Co2GeO4 (space group Fd-3m) by r²SCAN+U+rVV10 -> calculated electronic band gap 2.36 eV; vs observed: optical gap 3.16 eV (at an unstated temperature, by diffuse reflectance spectroscopy)
KUO3 (space group Pm-3m) by HSE -> calculated minimum vertical gap between the valence and conduction bands 3.77 eV
YIr2B2 (space group Fddd) by r²SCAN -> G 53 GPa, Young modulus 146 GPa
Be₂B₂PN₅ (space group C2) by r²SCAN -> mass density 3.36 g/cm3, energy relative to competing phases 108 meV atom⁻¹, atomisation energy per atom 5.88 eV/atom
CaFe₂F₆ (space group Fddd) by r²SCAN+U -> cell volume per atom 13.6 A^3/atom
TaMnSi (space group Pnma) by r²SCAN -> G 131 GPa, Young modulus 326 GPa
Cu₂SnBr₆ (space group R3̄) by HSE -> calculated minimum vertical gap between the valence and conduction bands 1.45 eV
Tl₃ScF₆ (space group P1̄) by r²SCAN -> magnetization M 0.00 μB per atom